Calculated properties

At the r²SCAN+U level, NaCoTaO₄ (P1, no. 1) shows a ΔE_f of -2.38 eV per atom.

According to r²SCAN, Nb₄B (R3̄m, no. 166) has a volume of 16.1 A^3/atom.

According to r²SCAN, Mg₃VO₄ (Pm3̄m, no. 221) has a total magnetic moment per atom of 0.00 μB per atom.

According to r²SCAN, the MgAl₂O₄ (1 0 1) surface (I4̄2d, no. 122) has an E_surf of 1.75 J/m^2. As measured, MgAl2O4 (spinel, Fd-3m) has a mean surface energy of 1.8 J/m² (surface enthalpy, derived indirectly, oxide melt solution calorimetry).

According to r²SCAN+rVV10, GaHfSbO₆ (P312, no. 149) has a theoretical density of 7.72 g/cm^3, a decomposition energy (negative if stable) of 35 meV/atom and an E_coh per atom of 5.79 eV per atom.

At the HSEsol level, Cs₂NaInBi₂ (Ibam, no. 72) shows a volume of 40.1 A^3/atom.

At the r²SCAN level, MnGa2Si3 (P2) shows a total magnetic moment per atom of 0.04 μB per atom.

According to r²SCAN, Pd₂C (Cmcm, no. 63) has a ΔE_f of 0.10 eV per atom.

According to r²SCAN, Be₃SiB₂ (P4₂/nmc, no. 137) has a ΔE_f of -0.06 eV per atom.

At the r²SCAN level, Ti₅Mo₃Fe₁₁ (P6̄m2, no. 187) shows a total magnetic moment per atom of 0.00 μB per atom.

At the r²SCAN level, Li₂Mn₂GeO₅ (Imm2, no. 44) shows a B_0 of 81 GPa.

According to r²SCAN+rVV10, LaBi3O6 (P2/c) has a calculated minimum direct band gap of 2.02 eV.

According to r²SCAN, SrSn₂O₅ (Cmmm, no. 65) has a ΔE_f of -2.12 eV per atom.

According to r²SCAN+U+rVV10, CuHgO₂ (C2/m, no. 12) has a largest local moment of 0.65 Bohr magnetons, a saturation magnetisation μ_0M_s of 0.00 T and a ferromagnetic stabilization energy relative to the lowest competing magnetic order of -11 meV per magnetic atom.

According to HSE, BaCu₂O₃ (I4₁/amd, no. 141) has a calculated band gap of 2.76 eV.

According to r²SCAN, SrCaNd₂Co₄ (P3m1, no. 156) (remark: 4f moments left out) has a largest local moment of 1.61 Bohr magnetons, a saturation magnetisation μ_0M_s of 0.00 T, a magnitude of the spin polarisation P at the Fermi energy of 6 % and a ferromagnetic stabilization energy relative to the lowest competing magnetic order of -27 meV per magnetic atom.

According to r²SCAN, V₂CuSn (C2/m, no. 12) has a largest local moment of 1.26 Bohr magnetons, a saturation magnetisation μ_0M_s of 0.02 T, a magnitude of the spin polarisation P at the Fermi energy of 3 % and a ferromagnetic stabilization energy relative to the lowest competing magnetic order of -74 meV per magnetic atom.

According to r²SCAN, the (331) surface of Cs2SbBr6 (Fm-3m) has an E_surf of 0.10 J/m^2.

At the r²SCAN level, Mn₂NiCuAl₂ (C2/m, no. 12) shows a largest local moment of 3.89 Bohr magnetons, a saturation magnetisation μ_0M_s of 0.00 T, a magnitude of the spin polarisation P at the Fermi energy of 0.00 % and a ferromagnetic stabilization energy relative to the lowest competing magnetic order of -82 meV per magnetic atom.

According to r²SCAN, Ba2GdRuO6 (Fm-3m) has a theoretical density of 7.02 g/cm^3 and an E_coh per atom of 5.85 eV per atom.

According to r²SCAN, ScFeGe (Pnnm, no. 58) has a B_0 of 92 GPa.

According to r²SCAN+U, Y3MnO6 (P2/c) has a theoretical density of 5.29 g/cm^3 and a decomposition energy (negative if stable) of 36 meV/atom.

According to r²SCAN, Co₃Ir (P6₃/mmc, no. 194) has a total magnetic moment per atom of 1.62 μB per atom.

At the r²SCAN level, ZnInGeN₃ (Cc, no. 9) shows a volume of 12.6 A^3/atom.

At the r²SCAN level, BaZr₄Si₂ (Aea2, no. 41) shows a largest local moment of 0.26 Bohr magnetons, a saturation magnetisation μ_0M_s of 0.00 T, a magnitude of the spin polarisation P at the Fermi energy of 0.00 % and a ferromagnetic stabilization energy relative to the lowest competing magnetic order of -6 meV per magnetic atom.

According to r²SCAN, ZrNb2O5 (P-1) (remark: the magnetic order is undecided) has a total magnetic moment per atom of 0.03 μB per atom.

At the r²SCAN level, Cd₆GaCr₁₆GeAsS₃₁ (Cm, no. 8) shows a B_0 of 87 GPa.

At the r²SCAN+rVV10 level, the (01-1) surface of FeSO4·5H2O (P-1) shows an ionisation energy of 3.43 eV.

At the GGA-PBEsol level, the ZrTa₂N₂ (0001) surface (P6₃/mmc, no. 194) shows an E_surf of 2.88 J/m^2.

According to r²SCAN+DMFT at 600 K with a fixed double counting, paramagnetic, ScMn₂GaGe (I4mm, no. 107) (double counting: fixed, kelvin: 600) has a gap in the paramagnetic DMFT spectral function of 0.0 eV.

According to HSE, La₂MoO₆ (P3̄m1, no. 164) has a calculated minimum direct band gap of 3.53 eV and a calculated SOC-corrected band gap of 3.45 eV. In experiments on La2MoO6 (I-42m), the band gap is 3.65 eV (powder, absorption edge from reflection spectrum).

At the r²SCAN level, LaFeGa₆ (P4/mmm, no. 123) shows a B_0 of 84 GPa.